Q: What does PET-OMat-S (machine-learned potential) give for CrNbN₂ [P4/mmm]?
A: The volume per atom is 10.1 Å³/atom.

Task: estimate the rev-vdW-DF2 result for WNb₃S₇Se [P3m1].
Answer: volume per atom 19.3 Å³/atom

Q: What does DFT (r2SCAN) give for Ba₂ZrSnO₆ [P4/mmm] (pressure: 8 GPa, input structure: P4/mmm)?
A: The volume per atom is 13.8 Å³/atom.

Q: What does DFT (PBE) give for Al₄ZrC₄ [P3̄m1] (uniaxial strain ∥ [11̄00]: +2%)?
A: The volume per atom is 12.1 Å³/atom.

Experimentally, CsAgO (I4/m) has a volume of 27.01 Å³/atom (diffraction).
Q: What does DFT (PBEsol) give for CsAgO [Cmcm]?
A: The volume per atom is 29.2 Å³/atom.

Experimentally, CuFeOS (P4/nmm) has a volume of 15.78 Å³/atom (296 K, diffraction).
Task: estimate the DFT (PBE) result for CuFeOS [P3m1] (remark: not the ground state).
Answer: volume per atom 14.7 Å³/atom

Task: estimate the Stillinger-Weber (force field) result for Cd₄Hg₂SeTe₅ [P3m1].
Answer: volume per atom 32.8 Å³/atom

Task: estimate the DFT (PBEsol) result for SrSc₂PbO₆ [P4/mmm] (3 GPa).
Answer: volume per atom 13.3 Å³/atom

In experiments on SnO2 (P42/mnm), the volume is 11.91 Å³/atom (diffraction).
Task: estimate the MACE-MPA-0 (machine-learned potential) result for tin dioxide [P6₄22].
Answer: volume per atom 23.0 Å³/atom

Q: What does DFT (PBE) give for Er₃Hf₆Mo₄Ni [P6₃/mmc]?
A: The volume per atom is 20.9 Å³/atom.

Task: estimate the DFT (LDA) result for Ge₂SiC [R3m] (8 GPa).
Answer: volume per atom 14.1 Å³/atom

In experiments on Li3N (P6/mmm), the volume is 11.36 Å³/atom (diffraction).
Task: estimate the DFT (PBEsol) result for α-lithium nitride.
Answer: volume per atom 10.9 Å³/atom

Task: estimate the DFT (PBEsol) result for MgNi2O3 [P-3m1] (-2% biaxial strain in the (0001) plane).
Answer: volume per atom 8.9 Å³/atom

When Ga2O3 (C2/m) is measured, the volume is 10.44 Å³/atom (273 K, diffraction).
Q: What does GFN1-xTB (tight binding) give for corundum-type gallium oxide?
A: The volume per atom is 10.4 Å³/atom.

Task: estimate the DFT (LDA) result for LaBiAl₂O₆ [P4₂/mcm].
Answer: volume per atom 10.5 Å³/atom

Task: estimate the DFT (r2SCAN) result for KYHf₂O₆ [Amm2].
Answer: volume per atom 13.6 Å³/atom